Task: estimate the SevenNet-l3i5 (machine-learned potential) result for Na<sub>3</sub>Ag<sub>2</sub>F<sub>5</sub> (space group R-3m) (remark: without LO-TO splitting).
Answer: ω<sub>max</sub>(Γ) 347 cm^-1

Q: What does MACE-MPA-0 (machine-learned potential) give for Zn<sub>2</sub>GaAl<sub>3</sub>O<sub>8</sub> (space group R-3m) (remark: without LO-TO splitting)?
A: The ω<sub>max</sub>(Γ) is 699 cm^-1.

Q: What does r2SCAN+rVV10 give for HfPtS<sub>2</sub>Se<sub>2</sub> (space group Pm) (remark: without LO-TO splitting)?
A: The ω<sub>max</sub>(Γ) is 332 cm^-1.

Q: What does DFT (PBE) give for BaFCl (space group P4/nmm) (cell parameters taken from BaFBr) (remark: without LO-TO splitting)?
A: The ω<sub>max</sub>(Γ) is 249 cm^-1.

Task: estimate the GFN1-xTB (tight binding) result for a 2D sheet of tungsten diselenide (WSe<sub>2</sub>) (biaxially strained in plane by +4%) (remark: without LO-TO splitting).
Answer: ω<sub>max</sub>(Γ) 293 cm^-1

Task: estimate the PET-OMAD-S (machine-learned potential) result for ZrMoCN (space group R3m) (remark: without LO-TO splitting).
Answer: ω<sub>max</sub>(Γ) 632 cm^-1

Q: What does SevenNet-0 (machine-learned potential) give for Ni<sub>2</sub>GeSi (space group Pmn2<sub>1</sub>) (remark: without LO-TO splitting)?
A: The ω<sub>max</sub>(Γ) is 340 cm^-1.

Task: estimate the PBE+D3(BJ) result for HfZrS<sub>2</sub>Se<sub>2</sub> (space group P-3m1) (+2% biaxial strain in (0001), no Poisson relaxation) (remark: without LO-TO splitting).
Answer: ω<sub>max</sub>(Γ) 305 cm^-1

Task: estimate the PET-OMat-S (machine-learned potential) result for TiGe (space group F-43m) (cell parameters taken from SnGe) (remark: without LO-TO splitting).
Answer: ω<sub>max</sub>(Γ) 179 cm^-1

Q: What does DFT (PBE) give for wurtzite mercury sulfide ([11-20] axis strained by -3.6%, remaining dimensions unchanged) (remark: without LO-TO splitting)?
A: The ω<sub>max</sub>(Γ) is 281 cm^-1.
Experimentally, unstrained HgS (P3121) has a highest zone-centre phonon of 342 cm⁻¹ (Raman and infrared spectroscopy).

Q: What does PBE+D3(BJ) give for WMoS<sub>2</sub>Se<sub>2</sub> (space group P3m1) (+1.5% (0001) biaxial strain) (remark: without LO-TO splitting)?
A: The ω<sub>max</sub>(Γ) is 431 cm^-1.

Task: estimate the WC result for rhombohedral germanium telluride (-1.5% (0001) biaxial strain) (remark: without LO-TO splitting).
Answer: ω<sub>max</sub>(Γ) 126 cm^-1
In the lab, unstrained GeTe (rhombohedral, R3m) shows a highest zone-centre phonon of 123 cm⁻¹ (A1 mode, Raman).